Simulation summary

At the HSEsol level, a (112̄0)-oriented surface of Sc₂InAlN₄ in No. 156 (3.5 Å thick film) shows an electron affinity of 2.42 eV.
According to MACE-MPA-0 (machine-learned potential), the neutral V_Zn defect (site 5 of 6) in ordered ZnSe₀.₅Te₀.₅ in No. 156 (36-atom supercell, elemental reference states) has a defect formation energy of 2.13 eV.
According to r2SCAN, Ag substituting for Cu (site 1 of 3) in RhCuAl2 in Pmm2 (1 in 6) has a density of states within about 0.4 eV of the Fermi level of 0.303 states/eV per atom.
At the PBE level, ScHf3Al12 in P4mm shows a density of states within about 0.4 eV of the Fermi level of 0.289 states/eV per atom.
According to PBEsol, the neutral V_Ta defect in BaTa₃O₆ in No. 8 (cell size N_atoms = 30) has a density of states within about 0.4 eV of the Fermi level of 0.317 states/eV per atom.
At the PBE level, CoNiSi2 in Pmn21 shows a lattice constant a of 3.167 Å, a lattice constant b of 5.214 Å, a lattice constant c of 5.796 Å, a density of 6.031 g/cm³, a mean distance to the nearest neighbour of 2.278 Å and a shortest distance between two atoms of 2.264 Å.
At the rev-vdW-DF2 level, the neutral V_Al defect (next to 10 Al and 2 Ti) in TiAl₃ in No. 65 (Ti-rich case, periodic cell with 36 atoms) (remark: doubtful: it includes the strain energy of another functional's geometry) shows a defect formation energy of 0.19 eV.
According to SevenNet-0 (machine-learned potential), Rb2ScInF6 in Fm-3m has an energy of formation of -3.04 eV/atom.
According to LDA, a (100)-oriented surface of HfSnO₄ in No. 65 (6.7 Å thick film) has a mean distance to the nearest neighbour of 1.987 Å, a distance between the film's outermost nuclei of 6.263 Å and a shortest distance between two atoms of 1.937 Å.
At the r2SCAN+D3(BJ) level, a freestanding sheet of CuSnO₂ in No. 99 (1-layer) shows a calculated band gap of 0.00 eV.
According to r2SCAN, a (110)-oriented surface of Hf₄NbC₅ in No. 139 (4.6 Å thick film) has a work function of 3.04 eV.
According to PET-OMat-S (machine-learned potential), a (112̄0)-oriented surface of AlBN₂ in No. 156 (7.1 Å thick film) has a surface energy of 1.01 J/m2.
At the HSE06@PBE level, a (110)-oriented surface of zinc-blende InP in No. 216 (4.2 Å thick film) shows an ionization energy of 5.80 eV. In experiments on the (110) surface of InP (F-43m), the ionisation energy is 5.85 eV ((110) face, photoemission).
At the optB88-vdW level, GeSb in No. 225 (remark: doubtful: it includes the strain energy of another functional's geometry) shows an energy of formation of 0.17 eV/atom.
According to PBEsol, Y₃GaSc₆N₁₀ in No. 6 has a volume of 12.1 Å³/atom.
According to SevenNet-l3i5 (machine-learned potential), VCoSi in No. 216 has a bulk modulus of 222 GPa.
At the LDA level, a (001)-oriented surface of osbornite (TiN) (6.4 Å thick film) shows a surface energy of 1.75 J/m2.
According to PET-OMat-S (machine-learned potential), Ge₂P₂Te in No. 164 (remark: doubtful: it includes the strain energy of another functional's geometry) has an energy of formation of 0.11 eV/atom.
At the PBE level, SnC in No. 12 shows a density of 6.398 g/cm³, a mean distance to the nearest neighbour of 1.888 Å and a mean distance from Sn to its 3 nearest neighbours of 2.236 Å.
At the optB88-vdW level, ordered Si₁.₅Ge₀.₅C in No. 119 shows a density of states within about 0.4 eV of the Fermi level of 0.194 states/eV per atom.
At the rev-vdW-DF2 level, a (010)-oriented surface of HfRuTiN₃ in No. 44 (4.1 Å thick film) (remark: doubtful: it includes the strain energy of another functional's geometry) shows a surface energy of 1.66 J/m2.
At the PBEsol level, ordered InP₀.₅Sb₀.₅ in No. 166 shows a lattice constant a of 3.935 Å, a lattice constant c of 21.26 Å, a density of 6.683 g/cm³, a mean distance to the nearest neighbour of 2.808 Å and a shortest distance between two atoms of 2.727 Å.
At the PBEsol level, the (010) surface of WRuO4 in Cmmm (10.3 Å film) shows a work function of 5.25 eV.
According to PBEsol, Mo₆MnFeAl₄ in No. 107 has a volume of 14.2 Å³/atom.